Compound; Space group; Case; Functional; Result; experimental value
Fe₂CoPtNi₂; P4mm; (110) biaxial strain, ε = -0.8%; mTASK; "density of states within about 0.2 eV of the Fermi level 0.745 states/eV per atom; spin polarisation near the Fermi level -65.53 %; largest spin moment on one atom 3.205 μB"; -
Sc₂Ag₃; I4/mmm; under 5 GPa; mBEEF; density of states within about 0.2 eV of the Fermi level 0.570 states/eV per atom; -
Pd; -; -; AM05; "density of states within about 0.2 eV of the Fermi level 2.222 states/eV per atom; mean Fermi velocity 2.984 10⁵ m/s; Drude plasma energy (mean over directions) 7.476 eV; resistivity times mean free path, ρλ (mean over directions) 4.021 10⁻¹⁶ Ω m²"; plasma energy 5.46 eV (Drude fit by eye to infrared optical constants)
Cu₃Sn; P6₃/mmc; (0001) biaxial strain, ε = +2%; WC; density of states within about 0.2 eV of the Fermi level 0.287 states/eV per atom; -
PdAu₂In; P4/mmm; -; DFT (LDA); "density of states within about 0.2 eV of the Fermi level 0.453 states/eV per atom; mean Fermi velocity 6.728 10⁵ m/s"; -
BaPd3Au2; P6/mmm; -; DFT-PBEsol; "density of states within about 0.2 eV of the Fermi level 0.658 states/eV per atom; shear modulus (Hill average) 47.28 GPa; Young's modulus (Hill average) 124.8 GPa; elastic constant C11 160.3 GPa; elastic constant C12 79.13 GPa; elastic constant C13 88.14 GPa"; -
MgAgZn₂; P4/mmm; -; MS2; "density of states within about 0.2 eV of the Fermi level 0.300 states/eV per atom; mean Fermi velocity 11.55 10⁵ m/s"; -
Hf2RhCu3; P4mm; at 8 GPa; WC; density of states within about 0.2 eV of the Fermi level 0.495 states/eV per atom; -